Simulation summary

PBEsol gives orthorhombic sodium lanthanum hafnium oxide NaLaHf2O6 [Amm2] (starting from the monoclinic Cm structure) (remark: doubtful: it includes the strain energy of another functional's geometry) an E_form of -3.36 eV per atom.
PBEsol predicts that orthorhombic lead strontium hafnium oxide PbSrHf2O6 [Pmm2] (remark: doubtful) has a m_e* of 1.06 mₑ.
PW91 predicts that cubic sodium iodide [Fm-3m] (under biaxial strain of +2.4% in the (110) plane, other dimensions fixed) has an elastic strain energy of 4.029 meV/atom and a mean biaxial stress (tension positive) of 0.746 GPa.
PBE predicts that cubic palladium silicide [Fm-3m] has an E_form of -0.61 eV per atom. Experiment gives Pd2Si (P-62m) a formation enthalpy of -240 kJ/mol (298 K).
Stillinger-Weber (force field) gives CdZn3SeTe3 [P3m1] (at 3 GPa) (remark: without LO-TO splitting) an ω_max(Γ) of 314 1/cm.
RPBE predicts that Ca2AuInO4 [P4/mmm] has an atomic volume of 15.4 Å³ per atom.
r2SCAN+SOC predicts that trigonal Ti2MoCu3 intermetallic [P3m1] has an electronic density of states near the Fermi level (within about 0.2 eV) of 0.911 states/eV per atom.
r2SCAN predicts that orthorhombic barium bismuth niobium oxide Ba2BiNbO6 [Amm2] has a cell length a of 8.287 Å, a length of lattice vector b of 6.344 Å, a c-axis length of 6.434 Å, a crystallographic density D_x of 6.602 g/cm3 and an average nearest-neighbor distance ⟨d_NN⟩ of 2.143 Å.
r2SCAN gives rhombohedral MgSb2Si [R3m] an electronic density of states near the Fermi level (within about 0.2 eV) of 0.274 states/eV per atom and an avg. Fermi velocity v_F of 3.467 10⁵ m/s.
PET-MAD-S 1.6 (machine-learned potential) predicts that MgInGa [I-4m2] has an elastic constant C11 of 42.90 GPa, an elastic constant C12 of 34.57 GPa, an elastic constant C13 of 38.55 GPa, an elastic constant C33 of 41.66 GPa and an elastic constant C44 of -15.20 GPa.
PBE gives rhombohedral ordered Sn0.75Ge0.25Te0.75Se0.25 [R3m] (under biaxial strain of -3% in the (0001) plane, other dimensions fixed) an elastic strain energy of 15.01 meV/atom and a mean biaxial stress (tension positive) of -2.587 GPa.
PBE+D3(BJ) predicts that akimotoite (magnesium metasilicate) has a relative energy E_rel (reference: Ibam structure) of -12.30 meV/atom.
PBE+U gives monoclinic iron chromium oxide Fe5CrO8 [P2/m] an E_form of -1.68 eV per atom.
WC predicts that vacancy-ordered double perovskite potassium hexachlorotitanate has an atomic volume of 25.8 Å³ per atom. Experimentally, it has a volume of 26.08 Å³/atom (diffraction).
PBE predicts that tetragonal Lu2MnIn8 intermetallic [P4/mmm] has a cell length a of 4.660 Å and a c-axis length of 12.12 Å.
PBE predicts that hexagonal zirconium tungsten silicide Zr3W2Si3 [P63/mcm] has an electronic density of states near the Fermi level (within about 0.4 eV) of 0.546 states/eV per atom.
PBE predicts that rhombohedral ordered Na0.5Li0.5Ta0.5Nb0.5O3 [R3] (ε_[1-100] = +1%, uniaxial) has a calculated band gap of 3.16 eV.
r2SCAN predicts that monoclinic magnesium cadmium zinc oxide Mg2CdZn3O6 [Cm] (ε_[001] = -2.25%, uniaxial) (remark: without LO-TO splitting) has an ω_max(Γ) of 592 1/cm.
AM05 predicts that face-centered cubic nickel has a K_0 of 235 GPa. When Ni (Fm-3m) is measured, the bulk modulus is 186 GPa.
PBE gives rhombohedral magnesium silicon nitride [R3m] (remark: without LO-TO splitting) an ω_max(Γ) of 1030 1/cm. Experiment gives MgSiN2 (wurtzite-derived orthorhombic, Pna21) a highest zone-centre phonon of 1026 cm⁻¹ (powder, Raman).
PET-OMat-S (machine-learned potential) predicts that HfZr2TiN4 [Pmm2] has a K_0 of 231 GPa.
WC predicts that trigonal Ga3NP2 [P3m1] has a calculated band gap of 0.00 eV.
PBE gives tetragonal calcium aluminum zirconium oxide CaAl2ZrO6 [P4/mmm] a K_0 of 197 GPa.
MACE-MPA-0 (machine-learned potential) gives tetragonal ordered Hf0.5Ti0.5SnO4 [I-42m] an E_form of -2.53 eV per atom.
MACE-MPA-0 (machine-learned potential) gives monoclinic lithium copper niobium oxide Li3Cu4NbO8 [C2/m] (ε_[001] = -1.2%, uniaxial) an atomic volume of 10.0 Å³ per atom.
PBEsol gives tetragonal barium titanium tin oxide Ba2TiSnO6 [P4/mmm] (ε_[110] = +4.5%, uniaxial) an atomic volume of 13.6 Å³ per atom.
r2SCAN gives Sc4In3GaN8 [Pm] an average Ga-site bond length (6 nearest neighbors) of 2.213 Å.
r2SCAN predicts that HfTaSi2 [P4/mmm] has a θ_D from elastic constants of 333.7 K.
PET-MAD-S 1.6 (machine-learned potential) predicts that rhombohedral CHf2N3Ti2 [R-3m] (remark: without LO-TO splitting) has an ω_max(Γ) of 655 1/cm.
GFN1-xTB (tight binding) predicts that rhombohedral ordered AlAs0.75Sb0.25 [R3m] (8 GPa) (remark: without LO-TO splitting) has an ω_max(Γ) of 478 1/cm.
LDA gives tetragonal lead copper cadmium oxide Pb2CuCdO4 [P4/mmm] (1.5 GPa) an electronic density of states near the Fermi level (within about 0.2 eV) of 0.112 states/eV per atom.
r2SCAN gives orthorhombic chromium trioxide [Ama2] (ε_[100] = +3%, uniaxial) (remark: doubtful) a m_e* of 4.53 mₑ.